Simulation summary

| Compound | Space group | System | Theory | Remark | Mean atomic volume [Å³/atom] | lab value |
|---|---|---|---|---|---|---|
| CdHgS2 | Pna21, #33 | biaxial ε∥ = -0.75%, (001) plane | Stillinger-Weber (force field) | - | 24.7 | - |
| MgCd2Hg2Se5 | Imm2, #44 | - | DFT (PBEsol) | doubtful: it relaxed to a cell whose proportions differ from the given one's by over 8% | 28.1 | - |
| TeSeO4 | Pmmn, #59 | - | MACE-MPA-0+D3(BJ) (machine-learned potential) | - | 15.8 | TeSeO4 (P1): volume 15.14 Å³/atom (diffraction) |
| Zn2PN3 | Cmc21 | -1% biaxial strain in the (001) plane | DFT (PBEsol) | - | 10.2 | - |
| NaLiRaSnSe4 | I-4, #82 | biaxial ε∥ = -0.8%, (001) plane | hybrid DFT (HSE06) | - | 29.2 | - |
| YFeIrSi2 | I-4m2 | -1% biaxial strain in the (001) plane | DFT (r2SCAN) | - | 15.5 | - |
| C18H8B2N4O4 | P-1 | at 3 GPa | r2SCAN+rVV10 | - | 9.5 | C18H8B2N4O4 (P-1) at ambient pressure: volume 11.64 Å³/atom (173 K, diffraction) |
| Cs3K2AuBi2 | R-3m, #166 | - | DFT (r2SCAN) | - | 43.3 | - |
| LaZrAgN | Cmcm, #63 | biaxial ε∥ = +2%, (100) plane | DFT (PBEsol) | - | 19.4 | - |
| MoCu3Co2 | P-6m2, #187 | - | mBEEF | - | 12.2 | - |
| Hf2ScN | P63/mmc, #194 | - | DFT (r2SCAN) | - | 17.6 | - |
| InGa4N2As3 | R3m, #160 | uniaxially strained by +2.4% along [11-20] | DFT (r2SCAN) | - | 19.1 | - |
| Fe5CoPd4 | Cmmm, #65 | - | EAM (force field) | - | 13.0 | - |
| NaLiSc2S4 | P3m1, #156 | - | DFT (r2SCAN) | - | 19.2 | - |
| CaLaLiIn | P42/mmc, #131 | - | DFT (PBEsol) | - | 28.5 | - |
| V3NP | I4/mcm | - | DFT (r2SCAN) | - | 11.3 | - |
| Mg2GdLi | I4/mmm, #139 | - | DFT (PBEsol) | - | 24.0 | - |
| full-Heusler MnCo2Al | - | biaxial ε∥ = -0.8%, (110) plane | MACE-MPA-0 (machine-learned potential) | - | 11.6 | - |
| CaLaSe2 | P4/mmm, #123 | biaxial ε∥ = -0.75%, (001) plane | DFT (PBEsol) | - | 26.1 | - |
| TiCl2 | Fmm2 | +1% biaxial strain in the (010) plane | r2SCAN+D3(BJ) | - | 19.5 | - |
| C16H11N3 | P-1, #2 | at 3 GPa | rVV10 | - | 8.3 | C16H11N3 (P-1) at ambient pressure: volume 9.89 Å³/atom (293 K, diffraction) |
| TaWMo4CuIr | Pmm2, #25 | biaxial ε∥ = +3%, (010) plane | HISS | - | 15.7 | - |
| Zn4SeSTe2 | Ama2 | - | PET-OMat-S (machine-learned potential) | - | 25.5 | - |
| selenium | R-3, #148 | at 1.5 GPa | r2SCAN+rVV10 | - | 25.1 | Se (R-3) at ambient pressure: volume 27.51 Å³/atom (diffraction) |